DFT results

Formula; Space group; System; Theory; Theoretical band gap [eV]; observed
LaNiGa; P63/mmc; (11-20) surface, 8.5 Å film; HSEsol; 0.0; -
InAu5Sb2; P2_1/m, monoclinic; -; HSE12s; 0.0; -
V4CrIr5; P4/mmm, tetragonal; -; r2SCAN meta-GGA; 0.0; -
Sr2GeS4; Fddd, orthorhombic; -; HSE06 hybrid DFT; 3.4; -
BaPt(11-20); P6_3/mmc, hexagonal; film 5.0 angstroms in thickness; HSE12; 0.0; -
SnGeTe3; P-31m, trigonal; -; HSE06 hybrid DFT; 0.0; -
Sr2Te5Se; Cmm2, orthorhombic; -; B3LYP; 1.6; -
InVO4-V(0 0 1); -; film 4.9 angstroms in thickness; HSE06 hybrid DFT; 4.3; -
HfZrNi2GaSb; Fdd2, orthorhombic; -; HSE06 hybrid DFT; 0.7; -
GdHg; Pm-3m; (110) surface, 7.8 Å film; HSE06 hybrid DFT; 0.0; -
CaPtAs; P-6m2; (11-20) surface, 8.4 Å film; DFT-LDA; 0.0; bulk CaPtAs (I41md): band gap 0 eV (a metal, no gap)
NbW3S7Se; Cm, monoclinic; -; rev-vdW-DF2; 0.0; -
In2AsSb; C2/m, monoclinic; -; HSEsol; 0.0; InAs0.50Sb0.50 (alloy, zinc blende, F-43m): band gap 0.11 eV (film, 5 K, magneto-infrared transmission)
Cs2Li2CdHgSe4; C222; -; HSE12s; 2.2; -
HfNi3Ge2; P6_3/mmc, hexagonal; -; r2SCAN+rVV10; 0.0; -
CaAg2SnS4(1 0 0); I-42m, tetragonal; film 9.2 angstroms in thickness; r2SCAN+D3(BJ)-ATM; 1.9; -